First-principles data

With MACE-MPA-0 (machine-learned potential), we obtain for MgLi2SiS4 (I-42m) a lowest zone-centre optic mode frequency (negative when imaginary) of 122.1 1/cm.
With r²SCAN, we obtain for tetragonal Mg3Zr4Al (P4/mmm, #123) a density of 4.560 g cm⁻³, an avg. NN distance r_NN of 3.006 Å, a lattice parameter along the a axis of 3.502 Å, a unit-cell parameter c of 13.80 Å and a mean Zr-site bond distance (CN = 14) of 3.218 Å.
With N12, we obtain for C2H8BrN (C2/m) a conduction-band effective mass of 0.91 mₑ.
Calculations on trigonal Cd2Al2Se3Te2 (P-3m1, #164) ((0001) in-plane biaxial strain of -3%) with PET-MAD-S 1.6+D3(BJ) (machine-learned potential) yield a strain-induced change in total energy of 16.10 meV per atom and a half-trace of the in-plane stress tensor (compression negative) of -3.291 GPa.
Calculations on orthorhombic VRhCoNi (Pmmm, #47) with MACE-MPA-0 (machine-learned potential) (remark: without LO-TO splitting) yield a top zone-centre optical mode of 264 1/cm.
With PBEsol, we obtain for xenotime erbium(III) phosphate a highest spin magnetic moment among all atomic sites of 2.872 μB.
With GW (G0W0 from HSE06), we obtain for tetragonal CuCdHgGaS4 (I-4, #82) a calculated energy band gap of 1.45 eV.
With SCAN+rVV10, we obtain for tetragonal BaPtIrSi2 (I-4m2, #119) an enthalpy of formation of -0.89 eV/atom.
With r²SCAN, we obtain for CdHg3Zn4Se8 (P3m1) (+1.6% biaxial strain in the (10-10) plane) a strain-induced change in total energy of 3.639 meV per atom and a half-trace of the in-plane stress tensor (compression negative) of 1.400 GPa.
Calculations on hexagonal ZrO (P-62m) (at 10 GPa) with CHGNet 0.3.0 (machine-learned potential) yield an atomic volume of 12.4 Å3/atom. When ZrO (Fm-3m) at ambient pressure is measured, the volume is 12.33 Å³/atom (diffraction).
With r²SCAN, we obtain for orthorhombic Cu2Al4AsPSe4 (C222, #21) an enthalpy of formation of -0.73 eV/atom.
Calculations on cubic NdNiBi (F-43m, #216) with LDA+U yield a DOS near E_F (about ±0.2 eV) of 2.598 states/eV per atom, an average v_F of 1.097 10⁵ m/s, a spin polarization near the Fermi level of 52.80 % and a highest spin magnetic moment among all atomic sites of 3.332 μB.
Calculations on Rb2TaBr6 (Fm-3m) with PBEsol yield a DOS near E_F (about ±0.2 eV) of 0.921 states/eV per atom.
Calculations on triclinic TeSe (P1, #1) (+1% axial strain in the [100] direction) with HSE06+D3 yield an atomic volume of 31.7 Å3/atom.
Calculations on orthorhombic AuCuCoSn (Ama2, #40) with r²SCAN yield a density of 11.77 g cm⁻³, an avg. NN distance r_NN of 2.657 Å, a lattice parameter along the a axis of 4.406 Å, a b of 9.748 Å, a unit-cell parameter c of 5.756 Å and a mean Co-site bond distance (CN = 12) of 2.785 Å.
Calculations on orthorhombic Zr2Mo2CN3 (Imm2, #44) (-0.5% axial strain in the [010] direction) with SOGGA yield a DOS near E_F (about ±0.2 eV) of 0.458 states/eV per atom.